HgBeO2 (P2_1); r2SCAN meta-GGA; r2SCAN electronic dielectric constant: 4.64
Bi2Se2S (Pnma); r2SCAN meta-GGA; r2SCAN electronic dielectric constant: 14.20
Ta2Fe3GaAs (R3m); r2SCAN meta-GGA; r2SCAN electronic dielectric constant: 28.67
ordered Mg0.75Cd0.25Te (I-42m); r2SCAN meta-GGA; r2SCAN electronic dielectric constant: 5.47
ordered CuAlTe0.5S1.5 (C2); r2SCAN meta-GGA; r2SCAN electronic dielectric constant: 6.75
ScIn(BO3)2 (R-3); r2SCAN meta-GGA; r2SCAN electronic dielectric constant: 3.54
NaSrGaTeO6 (I-4); r2SCAN meta-GGA; r2SCAN electronic dielectric constant: 3.92
Tl3PO4 (P63); r2SCAN meta-GGA; r2SCAN electronic dielectric constant: 4.68
LiYS2 (R-3m); r2SCAN meta-GGA; r2SCAN electronic dielectric constant: 5.36
Sb2OSe2 (C2/m); r2SCAN meta-GGA; r2SCAN electronic dielectric constant: 9.81
Ta3Ir4Al2Sb3 (Fmm2); r2SCAN meta-GGA; r2SCAN electronic dielectric constant: 16.13
LiTlAgInS4 (I-4); r2SCAN meta-GGA; r2SCAN electronic dielectric constant: 6.43
SrPbIn2Ge8N14 (P-4); r2SCAN meta-GGA; r2SCAN electronic dielectric constant: 6.07
SmAcO2I2 (Pmma); r2SCAN meta-GGA; r2SCAN electronic dielectric constant: 4.15
topaz (Al2SiO4F2); r2SCAN meta-GGA; r2SCAN electronic dielectric constant: 2.58
delafossite CuAlO2 (R-3m); r2SCAN meta-GGA; r2SCAN electronic dielectric constant: 5.27; vs expt.: electronic permittivity = 5.1 (single crystal, in the basal plane, fit to refractive-index dispersion from interference fringes)
CuSi2N3 (Cmc2_1); r2SCAN meta-GGA; r2SCAN electronic dielectric constant: 5.27
SrPbTe2 (I4_1/amd); r2SCAN meta-GGA; r2SCAN electronic dielectric constant: 11.10
MgB12C2 (Imma); r2SCAN meta-GGA; r2SCAN electronic dielectric constant: 7.40
InCrNbO7 (P-3); r2SCAN meta-GGA; r2SCAN electronic dielectric constant: 4.18
CdIn2SnP4 (I-4); r2SCAN meta-GGA; r2SCAN electronic dielectric constant: 10.22
KCu3S2 (C2/m); r2SCAN meta-GGA; r2SCAN electronic dielectric constant: 7.18
GaAsO4 (P-421m); r2SCAN meta-GGA; r2SCAN electronic dielectric constant: 4.30
K2ZnSe2 (Ibam); r2SCAN meta-GGA; r2SCAN electronic dielectric constant: 3.96